First-principles data

1. ordered Ta0.5Nb0.5PO5 (P4mm): GGA-PBEsol atomic volume 12.0 Å³ per atom
2. 3R-GaSe: r²SCAN+D3(BJ) atomic volume 24.5 Å³ per atom; vs lab value: GaSe (P63/mmc): volume 24.13 Å³/atom (diffraction)
3. Au2Cu3Al5 (C2/m): GGA-PBE atomic volume 15.6 Å³ per atom
4. In3Al3SbP2As3 (P31m): optB86b-vdW atomic volume 25.9 Å³ per atom
5. ordered In0.8Al0.2P0.6As0.4 (R3m): PET-OMat-S (machine-learned potential) atomic volume 26.5 Å³ per atom
6. NiFe (P-6m2): GGA-PBEsol atomic volume 10.7 Å³ per atom; vs lab value: NiFe (P4/mmm): volume 11.49 Å³/atom (diffraction)
7. Li2AlGaTe4 (I-4): PET-OMat-S (machine-learned potential) atomic volume 30.7 Å³ per atom
8. Ga2Al2NAs3 (Cm): MACE-MPA-0 (machine-learned potential) atomic volume 19.7 Å³ per atom
9. MoAlB MAB phase: GGA-PBEsol atomic volume 11.4 Å³ per atom; vs lab value: volume 11.61 Å³/atom (diffraction)
10. ordered Ga0.5Al0.5Bi (P3m1): SevenNet-l3i5 (machine-learned potential) atomic volume 33.5 Å³ per atom
11. B6N3As2P (P31m): GGA-PBE atomic volume 9.5 Å³ per atom
12. ordered ZnSn0.5Ge0.5P2 (I-4): CHGNet 0.3.0 (machine-learned potential) atomic volume 22.0 Å³ per atom